First-principles data

According to r²SCAN, iridium-193 Mössbauer spectra of ZrRu2IrB (zirconium ruthenium iridium boride) (P4/mmm, #123) has an Ir quadrupole splitting of -2.65 mm/s, an EFG Vzz (Ir) of -17.2 ×10²¹ V/m² and an EFG asymmetry parameter η at the Ir site of 0.00.
At the r2SCAN + spin-orbit coupling level, Ge2Se4V (R-3m, #166) shows a local orbital moment on V with [1 0.50 0.02] as the spin quantisation axis of -0.025 Bohr magnetons.
At the r2SCAN+rVV10 level, tetragonal TaAs(001) on top of tetragonal SnO2(100) (remark: this method failed a lab check: work of separation) shows a W_sep of 2.07 J/m^2.
At the r2SCAN with HSE06 band edges level, an O self-interstitial in monoclinic Ba2O4Ti (in the growth that favours it most) shows a formation energy E_f of the defect with charge +2 for a Fermi level at the top of the valence band of 0.38 eV.
At the G0W0@PBE level, Ba3V2O8 (barium vanadium oxide) (R-3m, #166) (on the r2SCAN structure) shows a calculated E_gap of 5.88 eV. Measurements on it find an optical gap of 3.57 eV (powder, diffuse reflectance edge).
At the r²SCAN level, La2Ag3Au2 intermetallic (C2/m, #12) shows a magnitude of CQ(Au) of 287 MHz and a highest nuclear quadrupole resonance frequency of gold of 145 MHz.
At the r²SCAN level, NbAuGaAl intermetallic (Pmmm, #47) shows a magnitude of CQ(Au) of 374 MHz and a highest nuclear quadrupole resonance frequency of gold of 191 MHz.
At the r2SCAN with HSE06 band edges level, Tm on La's site in LaV2O6(IO3) (Pbcm) (in equilibrium with the phases into which the crystal would decompose) shows a defect formation enthalpy with the Fermi energy at midgap of 0.66 eV.
At the r²SCAN level, Sr2Ir2Ga intermetallic (C2/c, #15) shows an EFG Vzz (Ir) of -25.0 ×10²¹ V/m² and an EFG asymmetry parameter η at the Ir site of 0.39.
According to r2SCAN with HSE06 band edges, interstitial O in Li4UO5 (I4/m) (in the growth that favours it most) has a formation energy E_f of the defect with charge +2 for a Fermi level at the top of the valence band of 1.40 eV.
According to HSE06 + spin-orbit coupling, NaZnAs (P4/nmm) has a Seebeck coefficient α at 600 K without doping of -526 uV/K and a Seebeck coefficient α at 900 K without doping of -315 uV/K.
At the r²SCAN level, CoNi3Ir2 intermetallic (Fddd, #70) shows a magnitude of CQ(Ir) of 45.1 MHz and a highest nuclear quadrupole resonance frequency of iridium of 25.0 MHz.